Simulation summary

Formula & Space group & Case & experiment & Functional & Remark & Result \\
\hline
Mg$_{2}$CdIn$_{2}$SiO$_{8}$ & #8 & biaxially strained by +0.8% in the (001) plane & - & DFT (r2SCAN) & - & energy relative to the unstrained structure 0.991 meV per atom; average in-plane stress (tensile positive) 1.824 GPa \\
B2 HfRu & Pm-3m & - & volume 16.77 Å³/atom (diffraction) & DFT-PBEsol & - & average volume per atom 17 A^3/atom \\
Ge$_{2}$Bi$_{3}$SbTe$_{8}$ & - & freestanding sheet, -1.5% equibiaxial in-plane strain & - & HSE06@PBE & - & ionization potential (IP) 5.0 eV \\
In$_{6}$SbBi$_{5}$ & #25 & - & - & DFT-PBE & - & theoretical bandgap 0.0 eV \\
cubic PbZrO$_{3}$ & #221 & - & PbZrO3 (Pbam): volume 14.25 Å³/atom (300 K, diffraction) & DFT-PBEsol & doubtful & average volume per atom 14 A^3/atom \\
LiAgCl$_{2}$ & #166 & - & - & DFT (LDA) & without LO-TO splitting & top zone-centre optical mode 305 1/cm \\
HfZr$_{3}$O$_{8}$ & #115 & - & - & vdW-DF-cx & doubtful & m$_{h}$* (harmonic average over directions) 1.253 m₀ \\
MgZnSeTe & Pmm2 & +1.5% biaxial strain in the (001) plane & - & WC & - & m$_{h}$* (harmonic average over directions) 0.319 m₀; energy relative to the unstrained structure 1.883 meV per atom; average in-plane stress (tensile positive) 0.687 GPa \\